1. cesium hexabromoselenate (Fm-3m), -1.2% uniaxial strain along [111]: PBE+D3 calculated band gap E<sub>g</sub> 1.6 eV
2. AuInSn<sub>3</sub> (Cc), -0.5% uniaxial strain along [001]: RPBE density of states N(E) averaged over approximately E<sub>F</sub> ± 0.2 eV 0.385 states/eV per atom
3. cubic SrTiO3 (Pm-3m), started as Pmmm: DFT (PBEsol) calculated band gap E<sub>g</sub> 1.8 eV [experiment: band gap = 3.25 eV (perovskite, ellipsometry)]
4. rock-salt ScN (Fm-3m): r2SCAN meta-GGA (remark: without LO-TO splitting) highest phonon wavenumber at q = 0 (without LO–TO splitting) 305 cm⁻¹ [experiment: ScN (Fm-3m): highest zone-centre phonon = 340.7 cm⁻¹ (film, spectroscopic ellipsometry)]
5. Sr2RuNbO6 (I4/m), -1.5% biaxial strain in the (001) plane: DFT (PBEsol) average volume per atom 12 Å3/atom
6. YNi2Si2 (I4/mmm): DFT (PBEsol) cell length a 3.925 angstrom, lattice parameter c 9.450 angstrom, theoretical density 5.987 g/cm^3, ⟨d<sub>NN</sub>⟩ 2.428 angstrom [experiment: a = 3.959, c = 9.55 Å (diffraction)]
7. beta-silicon nitride (P6<sub>3</sub>/m), +3% shear strain between [1-100] and [11-20]: HSE06@PBE calculated band gap E<sub>g</sub> 5.7 eV [experiment: unstrained Si3N4 (Fd-3m): band gap = 5.05 eV]
8. Hg<sub>2</sub>Sn<sub>2</sub>SeTe<sub>3</sub> (P4/mmm): MACE-MPA-0 (machine-learned potential) compression modulus 39 GPa
9. rhombohedral GeBiSbTe₄ (R3m), +1.6% uniaxial strain along [1-100], other dimensions held: rev-vdW-DF2 ΔE vs. the undeformed cell 1.623 meV atom⁻¹, uniaxial stress (tension positive) 1.189 GPa
10. GeSi<sub>5</sub> (Cm), -1.2% biaxial strain in the (001) plane: GFN1-xTB (tight binding) average volume per atom 24 Å3/atom
11. GaAlInN<sub>3</sub> (P3m1): PET-MAD-S 1.6 (machine-learned potential) C44 118.8 GPa, isotropic Poisson ratio (VRH) 0.269, polycrystalline longitudinal elastic wave velocity v<sub>l</sub> 7.674 km/s, transverse elastic wave velocity in the polycrystal 4.316 km/s, θ<sub>D</sub>^el 662.6 K
12. Ru2IrCo (P3m1), +2% biaxial strain in the (0001) plane: r2SCAN meta-GGA density of states N(E) averaged over approximately E<sub>F</sub> ± 0.4 eV 0.949 states/eV per atom, spin polarization near the Fermi level -15.05 %, largest single-site spin moment (m<sub>max</sub>) 2.128 Bohr magnetons
13. cubic lanthanum oxide, +2.4% biaxial strain in the (111) plane, other dimensions held: r²SCAN+D3(BJ) ΔE vs. the undeformed cell 17.03 meV atom⁻¹, direction-averaged in-plane stress σ<sub>ip</sub> (positive for tension) 5.876 GPa
14. Mn<sub>3</sub>Co<sub>3</sub>GaGe (P4mm), +2% uniaxial strain along [001]: DFT (PBEsol) net spin moment 1.2 μB per atom
15. ZrTi3Se8 (P-4m2), -2% biaxial strain in the (100) plane: GFN1-xTB (tight binding) density of states N(E) averaged over approximately E<sub>F</sub> ± 0.4 eV 0.978 states/eV per atom, ΔE vs. the undeformed cell 6.140 meV atom⁻¹, direction-averaged in-plane stress σ<sub>ip</sub> (positive for tension) -2.223 GPa
16. ordered Ga<sub>1.5</sub>Al<sub>0.5</sub>O<sub>3</sub> (R3): WC calculated lowest direct band-gap energy E<sub>dir</sub> 3.096 eV [experiment: Ga1.5Al0.5O3 (alloy, monoclinic beta, C2/m): band gap = 5.15 eV (film, XPS energy loss onset)]
17. Hg2Ag4Cl5Br (P3m1): PET-OMAD-S (machine-learned potential) frequency of the lowest Γ-point optical mode (negative values denote imaginary frequencies) -34.95 cm⁻¹
18. Mn<sub>3</sub>RhN (Pm-3m): DFT (PBEsol) (remark: doubtful: a missing or small moment may come from starting with too little spin, or none) density of states N(E) averaged over approximately E<sub>F</sub> ± 0.2 eV 1.270 states/eV per atom
19. ordered Zr<sub>0.5</sub>Ti<sub>0.5</sub>O<sub>2</sub> (I-4m2), -3% biaxial strain in the (001) plane, other dimensions held: DFT-LDA ΔE vs. the undeformed cell 38.83 meV atom⁻¹, direction-averaged in-plane stress σ<sub>ip</sub> (positive for tension) -17.28 GPa
20. TaMoCSi (R3m), +1.6% biaxial strain in the (0001) plane: DFT (PBEsol) calculated band gap E<sub>g</sub> 0.0 eV
21. InGa4 (P4/nbm): AM05 E<sub>form</sub> 0.1 eV/atom
22. NaLiBa<sub>2</sub>Pd<sub>2</sub>H<sub>6</sub> (P-3m1): PET-OMat-S (machine-learned potential) E<sub>form</sub> -0.4 eV/atom
23. pyrite-type platinum dibismuthide: r2SCAN meta-GGA density of states N(E) averaged over approximately E<sub>F</sub> ± 0.4 eV 0.329 states/eV per atom
24. NbHfSe<sub>2</sub>Te<sub>2</sub> (P-6m2), at 3 GPa: PW91 density of states N(E) averaged over approximately E<sub>F</sub> ± 0.2 eV 0.732 states/eV per atom